Within the study of adsorption in HSE06+D4 (starting from r2SCAN's structures), the (100) surface of Cu2ZnSiTe2S2 (space group C2) (remark: at this coverage) is found to have a H adsorption energy (HSE06+D4) of 0.97 eV.

Within DFT-PBEsol, trigonal Ti3MoGa2 (space group P-3m1, No. 164) is found to have a density ρ of 6.90 g/cm^3, an energy relative to competing phases of -36 meV atom⁻¹ and a density of states at the Fermi level of 0.46 per eV per atom.

MnIrO4 (space group I41md) was studied in DFT-HSE06, where its calculated minimum direct band gap equals 1.56 eV.

Within DFT-r2SCAN, montroydite (HgO) (space group Pnma) is found to have a density ρ of 10.74 g/cm^3 and a cohesive energy of the solid of 2.05 eV/atom. In the lab, HgO (Pnma) shows a density of 11.03 g/cm³ (powder, 300.5 K, yellow form) and a cohesive energy of 2.07 eV per atom (heats of formation).

rhombohedral CrTi3V8O28 (space group R-3, No. 148) was studied in DFT-r2SCAN, where its atomic volume equals 15.5 Å^3/atom.

tetragonal Nb5Ga2Sb (space group I4/mcm, No. 140) was studied in DFT-r2SCAN, where its magnetization M equals 0.00 Bohr magnetons per atom.

Within an optimally tuned hybrid (PBE-based), tetragonal CsSrP (space group P4/nmm, No. 129) is found to have a tuned fraction of short-range exact exchange of 24.7 % and a quadratic spread of the Wannier function used to tune the functional of 4.36 Å².

Within DFT-r2SCAN, a (10-13)-oriented trigonal Fe2Co3Ge surface (space group P-3m1, No. 164) is found to have a surface energy σ of 2.27 J m⁻².

a (0001)-oriented hexagonal Ba4Al5 surface (space group P63/mmc, No. 194) was studied in DFT-r2SCAN (remark: on (0001), next to Al and Ba), where its kinetic barrier to dissociation of surface-bound H2 with the r2SCAN meta-GGA equals 0.30 eV, its DFT-r2SCAN reaction barrier for H2 dissociation starting from the free molecule and clean surface equals 0.221 eV, its final-state energy for H2 dissociation onto adjacent sites (r2SCAN) equals -0.73 eV and its DFT-r2SCAN transition-state energy for bond cleavage in H2 equals 0.22 eV.

tetragonal Hf2Pb (space group I4/mmm, No. 139) (NSP calculation) was studied in r2SCAN+rVV10, where its atomic volume equals 22.7 Å^3/atom.

Within DFT-r2SCAN, cubic ordered Ba0.25Sr0.75O (space group Pm-3m, No. 221) is found to have a formation enthalpy of -2.89 eV/atom.

Within DFT-HSE06, CaTm2Ge4O12 (space group Cmme) is found to have an atomic volume of 13.1 Å^3/atom.

Within r2SCAN, Reuss's bound at 300 K, cubic calcium copper titanate (space group Im-3, No. 204) is found to have a r2SCAN-calculated K_Reuss at 300 K of 216.7 GPa. In the lab, CaCu3Ti4O12 (Im-3) shows a bulk modulus of 212 GPa (powder, energy-dispersive X-ray diffraction to 46 GPa at room temperature).

A neutral cadmium monovacancy (V_Cd) in tetragonal Cd4BeTe5 (space group I-4, No. 82) (cadmium-rich environment) was studied in r2SCAN+rVV10, where its defect formation energy equals 2.80 eV.

Within r2SCAN+rVV10, orthorhombic Er3NiSn2 (space group Pnma, No. 62) is found to have an atomic volume of 24.2 Å^3/atom.

Within DFT-r2SCAN, a (3-1-21)-oriented rhombohedral TcFe12 surface (space group R-3, No. 148) is found to have a surface energy σ of 2.66 J m⁻².